Computed values

Compound  Space group  Case  observed  Method  V/N [Å³ per atom]
LaYV₂O₈  I4̄m2  -  -  r²SCAN  14.2
KBiF₆  R3̄  without spin polarization  KBiF6 (P-4c2): volume = 17.33 Å³/atom (diffraction)  r²SCAN  19.0
LiMn2SnN  P4/mmm  -  -  GGA-PBE  12.6
Pt₂BeAl  P2₁  -  -  r²SCAN  13.3
LaMg2ZnN3  P63/mmc  -  -  r²SCAN  14.0
CoTcSb2O6  R3  -  -  r²SCAN  16.1
MgNi₁₁  C2/m  -  -  r²SCAN  10.9
SrNb2O6  Pmm2  -  SrNb2O6 (P21/c): volume = 13.18 Å³/atom (diffraction)  r²SCAN  13.9